Calculated properties

formula & space group & case & functional & remark & result & observed \\
\hline
In$_{4}$GaP$_{4}$Sb & No. 44 & - & GAM & - & bulk modulus K 52 GPa & - \\
MnLi2SiTe4 & I-42m & on the lattice of MgLi2SiTe4 & HSE06 & - & magnetic moment per atom 0.6 μB per atom & - \\
C$_{14}$H$_{4}$S$_{12}$ & No. 2 & +1% uniaxial deformation along [010] & HSE06+D3 & - & volume per atom 16 Å³ per atom & unstrained C14H4S12 (P-1): volume = 15.67 Å³/atom (292 K, diffraction) \\
AuCl$_{3}$ & No. 14 & sheared by +1.5% between the [001] and [010] axes & M08-HX & - & absorption edge at α = 10 μm⁻¹ 5.466 eV; reflectance at 589 nm 10.19 %; real part of the complex refractive index at 589 nm 1.938; optical extinction coefficient at a wavelength of 589 nm 0.000; real part of the complex refractive index at 193 nm 1.674; optical extinction coefficient at a wavelength of 193 nm 0.976 & - \\
Hf$_{2}$ZrSn$_{2}$Se$_{10}$ & No. 164 & +2% (0001) biaxial strain & r2SCAN+D3(BJ) & - & calculated minimum direct band gap 1.311 eV & - \\
cubic Laves phase PuRh$_{2}$ & - & - & HSEsol & - & density of electronic states g(E) within roughly 0.2 eV on either side of the Fermi level 1.048 states/eV per atom; near-E$_{F}$ spin polarization 69.87 %; largest single-site spin moment (m$_{max}$) 4.904 μB & - \\
V3Ni & Pm-3n & - & r²SCAN & - & density of electronic states g(E) within roughly 0.2 eV on either side of the Fermi level 1.365 states/eV per atom & - \\
NiIrCu$_{6}$ & No. 123 & -1% (001) biaxial strain & PBEsol & - & volume per atom 12 Å³ per atom & - \\
Na$_{2}$MoF$_{6}$ & No. 162 & +0.75% (10-10) biaxial strain & LDA & - & density of electronic states g(E) within roughly 0.2 eV on either side of the Fermi level 0.864 states/eV per atom; near-E$_{F}$ spin polarization 100 %; largest single-site spin moment (m$_{max}$) 1.611 μB & - \\
Sn$_{3}$Te & No. 123 & - & r²SCAN & doubtful & density of electronic states g(E) within roughly 0.2 eV on either side of the Fermi level 0.446 states/eV per atom; average electron speed at the Fermi level 8.193 10⁵ m/s & - \\
Sc5IrIn4 & P4/mmm & -1% biaxial strain in the (001) plane & r²SCAN & - & out-of-plane strain normal to (001) 1.584 % & - \\
Hf$_{5}$Ti$_{3}$Ta$_{6}$ & No. 6 & - & HSE12s & - & density of electronic states g(E) within roughly 0.4 eV on either side of the Fermi level 0.870 states/eV per atom & - \\
TiMnPd$_{6}$ & No. 123 & - & LDA & - & volume per atom 14 Å³ per atom & - \\
MgSnBr$_{6}$ & No. 149 & - & PBEsol & - & volume per atom 28 Å³ per atom & - \\
UCo$_{2}$Si$_{2}$ & No. 69 & - & optB86b-vdW+SOC & - & magnetic moment per atom 0.0 μB per atom & - \\
Ba2CaCu2Tl2O8 & I4/mmm & at 16 GPa & r²SCAN & - & volume per atom 13 Å³ per atom & Ba2CaCu2Tl2O8 (I4/mmm) at ambient pressure: volume = 14.52 Å³/atom (diffraction) \\